Simulation summary

[r2SCAN] BaYAgSSe2 (space group No. 63): V/N = 26.1 Å^3/atom
[r²SCAN-L] PdPtSn4 (space group No. 123): V/N = 23.3 Å^3/atom
[HSE06] MgCd2SSe2 (space group No. 71): V/N = 21.3 Å^3/atom
[r2SCAN] BaAuZnGa2 (space group I-4m2): V/N = 22.5 Å^3/atom
[OFR2] Cs3Ag3As2 (space group R-3m): V/N = 32.0 Å^3/atom
[r2SCAN] V5Te4 (space group No. 87) (remark: doubtful): V/N = 23.1 Å^3/atom
[PET-OMat-S+D3(BJ) (machine-learned potential)] Be3Se2S (space group No. 12): V/N = 16.9 Å^3/atom
[r2SCAN] Ta5WC6 (space group C2/m): V/N = 11.0 Å^3/atom
[HSE06] Ni2InSnBi2 (space group No. 132): V/N = 21.9 Å^3/atom
[MACE-MPA-0 (machine-learned potential)] calcium metaniobate (space group No. 12): V/N = 14.4 Å^3/atom [measured: CaNb2O6 (Pbcn): volume = 12.41 Å³/atom (diffraction)]
[PBEsol] Zr2TiVN4 (space group No. 160): V/N = 10.3 Å^3/atom
[HSE06] HgZnSe2 (space group No. 31): V/N = 26.1 Å^3/atom
[SevenNet-l3i5 (machine-learned potential)] Cd2Zn3S5 (space group No. 8): V/N = 22.5 Å^3/atom
[r2SCAN] LaAgCu (space group No. 12): V/N = 22.0 Å^3/atom
[PBEsol] TiCo2Ge (space group No. 225): V/N = 12.0 Å^3/atom
[r2SCAN] BaCaGe (space group No. 62): V/N = 33.3 Å^3/atom